| compound | space group | system | method | remark | result | experimental value |
|---|---|---|---|---|---|---|
| SrMg2As2O8 | R-3 | - | B1WC | - | calculated lowest direct band-gap energy E_dir 5.306 eV | - |
| Bi₂SbGaSe₆ | R3m | - | r2SCAN+D3(BJ) | - | calculated lowest direct band-gap energy E_dir 0.534 eV | - |
| PbZn₄S₃Se₂ | Imm2 | - | HSEsol+SOC | - | calculated lowest direct band-gap energy E_dir 2.030 eV | - |
| C₅H₅ClIN | P2₁/m | -2.25% axial strain along [001] at fixed cross-section | GW (G₀W₀@r2SCAN) | - | calculated lowest direct band-gap energy E_dir 4.711 eV | - |
| zirconium silicate | Cmmm | - | HSE12s | - | calculated lowest direct band-gap energy E_dir 3.333 eV | - |
| Cu₂ZnGeTe₄ | I4̄2m | [001], [100] shear strain component = +1.12% | HSE06 | - | calculated lowest direct band-gap energy E_dir 0.484 eV | - |
| ZrSnS₄ | P4̄m2 | -3% uniaxial deformation along [001] | r2SCAN | - | calculated lowest direct band-gap energy E_dir 1.349 eV | - |
| Na₂UF₈ | I4/mmm | - | r2SCAN+D3(BJ)+SOC | - | calculated lowest direct band-gap energy E_dir 3.120 eV | - |
| C₁₀H₅FN₂ | P1̄ | - | rVV10 | - | calculated lowest direct band-gap energy E_dir 2.237 eV | - |
| BaGeAs₂O₈ | C2/m | (001) in-plane biaxial strain of +1.6%, no out-of-plane cell relaxation | PBEsol+D3 | - | calculated lowest direct band-gap energy E_dir 3.011 eV | - |
| NbVO5 | P4/nmm | -1% uniaxial strain along [001] | evGW@r2SCAN | - | calculated lowest direct band-gap energy E_dir 4.010 eV | - |
| BeHg₄Te₅ | I4̄ | +2.4% biaxial strain parallel to (001) | HSEsol | - | calculated lowest direct band-gap energy E_dir 0.392 eV | - |
| Ca₄GeTe₂S₃ | C2 | -2.4% uniaxial deformation along [100] | rev-vdW-DF2 | - | calculated lowest direct band-gap energy E_dir 1.867 eV | - |
| ordered Mg₀.₅Zn₀.₅S₀.₅Se₀.₅ | R3m | -2% biaxial strain parallel to (101̄0) | HSE06@PBE | - | calculated lowest direct band-gap energy E_dir 2.976 eV | - |
| ordered Cd₀.₅Hg₀.₅Se | P4̄m2 | - | r2SCAN50 | - | calculated lowest direct band-gap energy E_dir 2.950 eV | - |
| C₈H₁₄O₄ | P1 | -1% biaxial strain parallel to (010) | HSE06+D3(BJ) | doubtful: the cell may not be fully relaxed | calculated lowest direct band-gap energy E_dir 6.891 eV; hole eff. mass (directional harmonic avg.) 3.333 m_e | - |
| RbAlSe2O8 | P-3m1 | at 4 GPa | B1WC | - | calculated lowest direct band-gap energy E_dir 4.978 eV | - |
| GaBr₂I | C2/m | P = 4 GPa | HLE16 | - | calculated lowest direct band-gap energy E_dir 3.074 eV | - |
| silver thiophosphate | Pmn2₁ | - | PBEsol+D3 | - | calculated lowest direct band-gap energy E_dir 1.255 eV | band gap = 2.43 eV (powder, diffuse reflectance) |
| Cu4Al2InBS8 | C2 | -1% biaxial strain in the (001) plane | HSE06 | - | calculated lowest direct band-gap energy E_dir 2.666 eV | - |
| KYHfTiO₆ | F4̄3m | P = 8 GPa | QSGW | - | calculated lowest direct band-gap energy E_dir 4.973 eV | - |
| Cs₂YScTe₄ | P3̄m1 | - | r2SCAN | - | calculated lowest direct band-gap energy E_dir 1.800 eV | - |
| ScIn₃C₃ | P6₃/mmc | - | GW (G₀W₀@r2SCAN) | - | calculated lowest direct band-gap energy E_dir 0.992 eV | - |
| C₆H₈Cl₂N₂Ni | P2/c | - | B3LYP | - | calculated lowest direct band-gap energy E_dir 3.789 eV | - |